B3LYP run on MgMnOS (Cm) finished: calculated band gap = 2.14 eV
DFT-r2SCAN run on MnVN₂Br₂ (P6̄m2, no. 187), -0.75% biaxial strain in the (0001) plane finished: calculated band gap = 0.00 eV
SCAN run on LaRu₂Ge₂ (I4/mmm, no. 139) finished: calculated band gap = 0.00 eV
TPSS run on KLaTi₂O₆ (P4/mmm, no. 123), +3.6% shear strain between [100] and [001] finished: calculated band gap = 1.94 eV
PW91 run on Tl₂InI₃ (Cmmm, no. 65) finished: calculated band gap = 0.95 eV
DFT-HSE06 run on raspite-type lead tungstate, +1% uniaxial strain along [100], other dimensions held finished: calculated band gap = 3.68 eV; vs expt.: unstrained PbWO4 (P21/c): optical gap = 3.75 eV (6 K, exciton band from reflectance with Kramers-Kronig analysis)
RPBE run on ordered Mg₀.₅Zn₀.₅O (P4̄m2, no. 115), +2.4% biaxial strain in the (100) plane, other dimensions held finished: calculated band gap = 1.80 eV; vs expt.: Mg0.5Zn0.5O (alloy): band gap = 4.5 eV (film)
HSE06@PBE run on GeBi₂Sb₂Se₇ (P3̄m1, no. 164) (remark: doubtful: the step to a band edge, which was taken from another method's bands, may not hold here) finished: calculated band gap = 0.27 eV
DFT (LDA) run on ordered Cd₀.₂₅Mg₀.₇₅O (Cm, no. 8), +5.4% shear strain between [010] and [001] finished: calculated band gap = 1.68 eV
DFT-r2SCAN run on Ge7Si5 (P3m1), -1.5% biaxial strain in the (10-10) plane finished: calculated band gap = 0.23 eV
DFT-PBEsol run on Ge2Sb2Te5 (P1) finished: calculated band gap = 0.00 eV; vs expt.: Ge2Sb2Te5 (hexagonal): optical gap = 0.5 eV (indirect, r = 2, approximate, Tauc plot)
PBE0 run on PbSnTe₂ (R3̄m, no. 166) finished: calculated band gap = 1.30 eV
DFT (LDA) run on LaTiNO2 (Pmma), at 10 GPa finished: calculated band gap = 0.58 eV
DFT-HSE06 run on SrGeCO (P3m1) finished: calculated band gap = 1.93 eV
DFT-r2SCAN run on Hf2Zr3S10 (I4/mmm) finished: calculated band gap = 0.00 eV
LDA+U run on tin dioxide (SnO₂) (P4₂/nmc, no. 137) finished: calculated band gap = 1.03 eV; vs expt.: SnO2 (phase not stated): band gap = 3.5 eV (before swift heavy ion irradiation)